First-principles data

LDA gives Ti7PtAg4 (C2/m) a density of states within about 0.4 eV of the Fermi level of 1.311 states/eV per atom, a spin polarisation near the Fermi level of 1.61 % and a largest spin moment on one atom of 0.600 μB.
r2SCAN+rVV10 predicts that Ni incorporated on the Pt sublattice (site 3 of 5) in Pt7Cu5 (C2) (1 out of 21) has a density of states within about 0.4 eV of the Fermi level of 0.890 states/eV per atom.
HSE06 gives Ti incorporated on the Zr sublattice (next to 1 B and 5 N) in Zr5BN4 (I4/m) (1 out of 15) a substitution energy of 0.54 eV.
GAM predicts that a neutral Tl vacancy (site 1 of 2) in ScTl2BiS4 (P2/m) (vs. pure elements, 32 atoms/cell) (remark: doubtful: it includes the strain energy of another functional's geometry) has a formation energy of 0.85 eV.
HSE06 gives Cd4SSe3 (Amm2) a computed widest gap near the Fermi level of 1.575 eV and a computed gap between filled and empty levels of 1.575 eV.
r2SCAN gives WRh (Pmma) a lattice constant a of 4.432 Å, a lattice constant b of 2.746 Å, a lattice constant c of 4.826 Å, a density of 16.21 g/cm³, a mean distance to the nearest neighbour of 2.709 Å and a shortest distance between two atoms of 2.709 Å.
MACE-MPA-0 (machine-learned potential) predicts that Cu3Se2Cl2 (I213) has a volume of 23.4 Å³ per atom.
HSE06+D3 predicts that a two-dimensional structure of Sn4GeSe10 (C2/m) (1 ML) has an ionization energy of 6.46 eV.
r2SCAN predicts that a neutral S vacancy (site 1 of 4) in a sheet of Hf3PtS8 (36-atom cell, from the pure elements) has a formation energy of 1.93 eV.
PBEsol gives AuCu2I2Br2 (Cmm2) a density of states within about 0.4 eV of the Fermi level of 0.739 states/eV per atom.
HSE06 gives neutral interstitial O in YZnAsO (R-3m) (supercell size: 32 atoms) a computed widest gap near the Fermi level of 1.270 eV and a computed gap between filled and empty levels of 1.270 eV. In the lab, undoped YZnAsO (P4/nmm) shows a band gap of 1.9 eV (optical).
PET-OMat-S (machine-learned potential) predicts that Ta substituting for Nb (site 2 of 2) in Nb2Mo2S3Se5 (P3m1) (1 in 6) (remark: doubtful: it includes the strain energy of another functional's geometry) has a substitution energy of -0.04 eV.
LAK gives a neutral Sn-on-Te antisite (next to 2 Ba and 4 Sn) in BaSn2Te3 (Pmc21) (24-atom cell, from the pure elements) (remark: doubtful: it includes the strain energy of another functional's geometry) a formation energy of 2.22 eV.
HSE06 predicts that MgCd3Zn2Se6 (P3m1) has a lattice constant a of 4.209 Å and a lattice constant c of 20.80 Å.
r2SCAN+rVV10 gives Mn incorporated on the Cu sublattice (next to 4 Co and 8 Cu) in Co3AgCu3 (I4mm) (1 out of 15) a density of states within about 0.4 eV of the Fermi level of 0.533 states/eV per atom, a spin polarisation near the Fermi level of -51.39 %, a net spin moment of the cell of 31.52 μB and a largest spin moment on one atom of 3.771 μB.
PET-OMat-S (machine-learned potential) predicts that Ag2Se2S (C2/m) has an elastic Debye temperature of 134.5 K.
r2SCAN gives neutral interstitial Mn in Mn (P63/mmc) (supercell size: 36 atoms) a largest shift of a host atom of 0.948 Å.
HSE06 predicts that Mg incorporated on the Ag sublattice in LaAgCdP2 (P3m1) (1 out of 9) (remark: doubtful: it includes the strain energy of another functional's geometry) has a substitution energy of -0.35 eV.
r2SCAN+rVV10 gives Ir incorporated on the Ti sublattice in ramsdellite-type TiO2 (1 out of 8) a net spin moment of the cell of 1 μB and a largest spin moment on one atom of 0.517 μB.
HSE06 predicts that the (010) surface of Pb2Cd2S3Te (Cm) (6.1 Å film) (remark: doubtful: the cells may differ in a second way, such as a distortion that only some of them made, so their differences needn't come from the stated change) has a computed band gap of 2.24 eV.
r2SCAN gives Hf incorporated on the Ti sublattice in Ti2WAl (Fm-3m) (1 out of 16) a lattice constant a of 6.360 Å, a mean distance from the doped site to its 8 nearest neighbours of 2.807 Å and a change in volume per atom of 1.084 %.
r2SCAN+rVV10 gives a neutral Mg-on-Cd antisite (site 3 of 3) in Mg3Cd3S5Te (Cm) (36-atom cell) a computed widest gap near the Fermi level of 1.720 eV and a computed gap between filled and empty levels of 1.720 eV.
r2SCAN+rVV10+SOC predicts that a neutral Mg-on-Ca antisite in Ca2MgGa3Al4 (P-4m2) (supercell size: 30 atoms) has a density of states within about 0.4 eV of the Fermi level of 0.260 states/eV per atom.
HSEsol gives a (11-20) thin film of Sc2InS (about 9 Å thick, orientation given in the ordered crystal's axes, with oxygen in place of the outermost sulfur) a computed band gap of 0.00 eV.
AM05 gives a neutral Mg-on-Sc antisite in MgSc2Hf (P4/mmm) (vs. pure elements, 48 atoms/cell) (remark: doubtful: it includes the strain energy of another functional's geometry) a formation energy of 0.10 eV.
r2SCAN+SOC gives HfPtPdCu (I-4m2) a volume of 15.3 Å³ per atom.
LDA predicts that a (110) slab of ScHfP2 (I41/amd) (9.2 Å thick film) has a computed band gap of 0.00 eV.
r2SCAN+D3(BJ) gives a two-dimensional structure of ZrSHCl (R3m) (thickness of 2 layers) (remark: doubtful) an electron affinity of 5.84 eV.
HSE06 predicts that a (001) thin film of CsHg2GaSe4 (about 9 Å thick, orientation given in the ordered crystal's axes, with zinc in place of the outermost mercury) has a computed band gap of 2.70 eV.
PBEsol gives a neutral C interstitial in CaPtSn (P31m) (27-atom cell, from the pure elements) a formation energy of 2.39 eV.
r2SCAN gives Pt substituting for Y in YB6 (Pm-3m) (1 in 4) a substitution energy of 4.73 eV.
HSE06 gives a (10-10) slab of Cu5Si (P-62m) (7.6 Å thick film) a work function of 4.27 eV.